Calculated properties

In experiments on SrCd (Pm-3m), the volume is 32.07 Å³/atom (diffraction). With PBE, we obtain for B2 SrCd a volume of 33.7 Å³ per atom. With PBEsol, we obtain for trigonal C1 Ge2 Si2 Sn1 (P3m1) a volume of 19.5 Å³ per atom.